Q: What does LDA give for TiAl (titanium aluminide) (space group P4/nmm) (ε_[110] = +1%, uniaxial)?
A: The calculated band gap is 0.00 eV.
In experiments on unstrained TiAl (phase not stated), the band gap is 0 eV (metallic, no gap).

Task: estimate the PBEsol result for Ruddlesden-Popper Ba2PbO4 (space group I4/mmm).
Answer: lowest optical phonon at the zone centre (negative if imaginary) 68.91 cm⁻¹, mean electronic relative permittivity 5.138 and long-wavelength refractive index (mean over directions) 2.267

Task: estimate the PBE result for FeNi<sub>3</sub>ZnAl<sub>3</sub> (space group P4mm).
Answer: lattice constant a 2.924 Å, lattice constant c 11.25 Å, density 6.533 g/cm³ and mean distance to the nearest neighbour 2.484 Å

Q: What does PBE give for Nb<sub>2</sub>O<sub>5</sub> (niobium pentoxide) (space group I4/mmm) (pressurized to 1.5 GPa)?
A: The volume is 18.9 Å³/atom.
In the lab, Nb2O5 (C2/c) at ambient pressure shows a volume of 11.91 Å³/atom (diffraction).

Task: estimate the PBE result for ordered Si<sub>0.75</sub>Ge<sub>0.25</sub>O<sub>2</sub> (space group C2/m).
Answer: mean distance from the Si site to its 6 nearest neighbours 1.805 Å

Task: estimate the SevenNet-0 (machine-learned potential) result for VCo<sub>2</sub>NiSi<sub>2</sub> (space group Pmc2<sub>1</sub>).
Answer: bulk modulus 189 GPa

Task: estimate the PET-OMAD-S (machine-learned potential) result for TaTiCSi (space group R3m).
Answer: volume 13.2 Å³/atom

Q: What does SevenNet-l3i5+D3(BJ) (machine-learned potential) give for Zr2SiN4 (space group Pm) (remark: doubtful: it relaxed to a cell whose proportions differ from the given one's by over 8%; without LO-TO splitting)?
A: The highest zone-center phonon frequency is 977 cm-1.